{"formula": "fluorite-type BaBr2", "sg": "Fm-3m", "xc": "PBEsol", "mean atomic volume [Å^3/atom]": 36.7, "experiment": "BaBr2 (Pnma): volume = 33.90 Å³/atom (diffraction)"}
{"formula": "NiCu2Y6Mg3", "sg": "#65", "xc": "PET-OMat-S (machine-learned potential)", "lowest zone-center optical phonon frequency (negative if imaginary) [cm^-1]": 66.29}
{"formula": "Au2SrSiS3Se", "sg": "#1", "xc": "PBEsol", "electron band mass [m_0]": 0.28}
{"formula": "InAl3P2Bi2", "sg": "#35", "xc": "PET-MAD-S 1.6 (machine-learned potential)", "G_Hill [GPa]": 27.11, "polycrystalline Young's modulus (Hill) [GPa]": 70.05, "ν_H": 0.292, "polycrystalline longitudinal elastic wave velocity v_l [km s⁻¹]": 4.226, "S-wave velocity of the polycrystalline material [km s⁻¹]": 2.290, "θ_D from the mean sound velocity [K]": 253.2}